First-principles data

According to r²SCAN+U fit to orders, CrMoO4 (I41md) (transition: Curie) has a mean-field Curie temperature from energy mapping of 301 K, a magnon bandwidth from energy mapping of 199 meV and a D_sw (energy-mapping method) of 132 meV Å².
At the r²SCAN+rVV10 level, Al3SbSe4 (P21/m) shows a cell volume per atom of 26.8 A^3/atom.
According to r²SCAN+D4, S3O5F6 (P1) has a cell volume per atom of 14.1 A^3/atom.
According to r²SCAN+U with independent particles and HSE06's gap, Co3As2O6 (I-43m) (gap: HSE06, wavelength: 589, thickness: 500) has an IPA optical dielectric constant of 3.52.
According to r2SCAN, BeCrN2 (P63mc) has a computed lowest direct bandgap of 1.19 eV.
According to PBE, V3Cr2C2H4 (I4/mmm) has a magnetic moment per atom of 0.00 Bohr magnetons per atom.
According to r2SCAN, TiCd (Pm-3m) (no spin) has a ρ_calc of 7.21 g/cm³, an E_coh per atom of 2.81 eV/atom and a total density of states (TDOS) at E_F of 0.27 per eV per atom.
At the r²SCANh level, ilmenite-type TiSnO3 (R-3) shows a computed bandgap energy of 2.12 eV. In the lab, it shows a band gap of 1.82 eV (powder, diffuse reflectance).
According to r2SCAN, BaSi2S5 (Fd-3m) has a cell volume per atom of 25.4 A^3/atom.
According to HSE06, chalcopyrite lithium gallium diselenide has a cell volume per atom of 23.4 A^3/atom. Measurements on LiGaSe2 (Pna21) find a volume of 22.98 Å³/atom (diffraction).
At the HSE06 level, Li2ZnGeS4 (I-4) shows a computed lowest direct bandgap of 4.00 eV. As measured, Li2ZnGeS4 (β, monoclinic, Pc) has a band gap of 3.49 eV.
According to r2SCAN, Tl3Mn4F13 (I4/mmm) has a site magnetic moment (max.) of 4.14 μ_B, a J_s of 0.00 T, a Fermi-level spin polarization magnitude of 0.0 % and a min(E_non-FM) − E_FM of -4.1 meV per magnetic atom.
According to r2SCAN, KTi2F9 (P4/mmm) has an E_f of -3.52 eV/atom.
At the PET-OMat, harmonic, on a structure that the potential relaxed and DFT didn't level, CeU2O6 (P-1) shows a frequency of the softest zone-centre optic mode with a machine-learning interatomic potential (negative when imaginary) of 83 1/cm, a MLIP highest zone-center phonon frequency without the non-analytical correction of 483 1/cm, a lowest vibrational wavenumber among modes that double the unit cell (machine-learned force field, negative when imaginary) of 50 1/cm, a largest imaginary phonon frequency from a machine-learning potential (given as negative, 0 if none) of 0 1/cm, an upper limit of the phonon spectrum predicted by an ML potential of 496 1/cm and a ⟨ω_ph⟩ (ML potential) of 278 1/cm.
At the r2SCAN level, AgPbF8 (P2/m) shows a site magnetic moment (max.) of 0.43 μ_B, a J_s of 0.00 T and a min(E_non-FM) − E_FM of -5 meV per magnetic atom.
At the r2SCAN level, Co6PdPt (Fm-3m) shows a site magnetic moment (max.) of 2.12 μ_B, a J_s of 1.52 T, a Fermi-level spin polarization magnitude of 63 % and a min(E_non-FM) − E_FM of 168 meV per magnetic atom.